Computed values

Calculations on NiFeZr$_{4}$As$_{2}$ [Pm] with N12 yield an enthalpy of formation of -0.9 eV/atom. Experimentally, BiSbO4 (C2/c) has a volume of 12.86 Å³/atom (293 K, diffraction). Calculations on bismuth antimonate (BiSbO$_{4}$) [I4$_{1}$/amd] with PET-MAD-S 1.6 (machine-learned potential) yield a V/N of 16 Å^3/atom. With MACE-MPA-0 (machine-learned potential), we obtain for Zn$_{7}$Sc$_{6}$ [R$\bar{3}$m] a V/N of 18 Å^3/atom. Experiment gives ReSTe (F-43m) a volume of 21.11 Å³/atom (296 K, diffraction). Calculations on ReSTe [F$\bar{4}$3m] with r2SCAN yield a V/N of 22 Å^3/atom. With SevenNet-0+D3(BJ) (machine-learned potential), we obtain for Zn$_{4}$K$_{2}$Cs$_{2}$Sb$_{3}$P [Cm] (uniaxially strained by +2.4% along [001]) a strain energy per atom of 2.274 meV per atom and a tension-positive uniaxial stress of 0.999 GPa. Calculations on GaCo$_{6}$Fe$_{5}$ [Cmmm] (strained +2.25% in shear between [001] and [010]) with PBEsol+DMFT yield a largest persistent d-electron local moment in the paramagnet of 2.438 Bohr magnetons and a max. instantaneous d moment of 2.689 Bohr magnetons. Calculations on Sb$_{8}$Se$_{9}$ [R$\bar{3}$m] (-1% equibiaxial strain in (0001)) with rev-vdW-DF2 yield a computed band gap of 0.0 eV. Measurements on NpSe (Fm-3m) find an ordered moment of 1.3 μB (for Np). Calculations on neptunium monoselenide (NpSe) [Fm$\bar{3}$m] with HSE06 yield a density of electronic states g(E) within roughly 0.2 eV on either side of the Fermi level of 1.137 states/eV per atom, a spin polarisation in the vicinity of the Fermi level of 68.23 % and a largest on-site spin moment of 3.706 Bohr magnetons. As measured, ZnV2O6 (C2/m) has a smallest direct gap of 2.6 eV (powder, diffuse reflectance). Calculations on brannerite-type zinc metavanadate [C2/m] with GW (G0W0 from PBEsol) yield a computed lowest direct band-gap energy E$_{dir}$ of 3.922 eV. With LDA, we obtain for SnMn$_{2}$V [P4/mmm] (remark: doubtful) a density of electronic states g(E) within roughly 0.2 eV on either side of the Fermi level of 0.866 states/eV per atom, a Fermi-surface average of v$_{F}$ of 2.539 10⁵ m/s, a spin polarisation in the vicinity of the Fermi level of -20.63 % and a largest on-site spin moment of 1.624 Bohr magnetons. With SevenNet-l3i5 (machine-learned potential), we obtain for Pd2Pb [P63/mmc] (-2% biaxial strain in the (0001) plane) a strain energy per atom of 10.04 meV per atom and a mean biaxial stress (tension positive) of -4.546 GPa. With PBEsol, we obtain for Pd$_{6}$CoFe [P4/mmm] (under 2.5 GPa) a lattice parameter along the a axis of 3.796 Å, a cell length c of 7.605 Å, a density ρ of 11.41 g cm⁻³, an average nearest-neighbour interatomic distance of 2.684 Å, a minimum first-shell coordination distance d$_{min}$ of Co of 2.684 Å and a longest Co bond length in the first coordination shell of 2.684 Å. With SOGGA, we obtain for FeSeO [P21/c] (at 5 GPa) a V/N of 11 Å^3/atom. With r2SCAN, we obtain for Cd2Zr3O8 [C2/m] (+1.5% biaxial strain in the (010) plane) (remark: doubtful) a harmonic mean of the directional hole effective masses of 1.708 m₀. With TASK, we obtain for Cd$_{2}$CaSrO$_{4}$ [I4/mmm] (in the SrCaCu$_{2}$O$_{4}$ lattice) a density of electronic states g(E) within roughly 0.2 eV on either side of the Fermi level of 0.103 states/eV per atom. With PBEsol, we obtain for YPt2B2C [I4/mmm] (+2% uniaxial strain along [001]) a V/N of 13 Å^3/atom. With HSE12s+SOC, we obtain for molybdenum monocarbide (MoC) [P6$_{3}$/mmc] a density of electronic states g(E) within roughly 0.4 eV on either side of the Fermi level of 0.267 states/eV per atom. With HSE06, we obtain for W3Au [Pm-3n] a computed band gap of 0.0 eV. When unstrained KSrCO3F (P-6m2) is measured, the optical gap is 6.36 eV (single crystal, UV transmission cut-off wavelength). With HSE06@PBE, we obtain for KSrCO3F [P-6m2] (-2% biaxial strain in the (0001) plane) a computed lowest direct band-gap energy E$_{dir}$ of 6.064 eV. With PBEsol, we obtain for PdCr$_{2}$B$_{2}$ [Immm] (remark: not the ground state; doubtful) a density of electronic states g(E) within roughly 0.2 eV on either side of the Fermi level of 0.664 states/eV per atom. Calculations on Sn$_{2}$ScNaO$_{6}$ [R3] with SevenNet-l3i5+D3(BJ) (machine-learned potential) yield an enthalpy of formation of -2.2 eV/atom. In experiments on unstrained Mn2B (phase not stated), the band gap is 0 eV (a metal, no gap). With TPSS, we obtain for dimanganese boride (Mn$_{2}$B) [Fddd] (+1.5% equibiaxial strain in (100)) a computed band gap of 0.0 eV. With PBEsol, we obtain for CdCu$_{7}$ [Fm$\bar{3}$m] (uniaxially strained by +1.5% along [001]) a V/N of 12 Å^3/atom. With r2SCAN, we obtain for K$_{2}$RbTlCl$_{4}$ [P2/m] a computed band gap of 4.6 eV.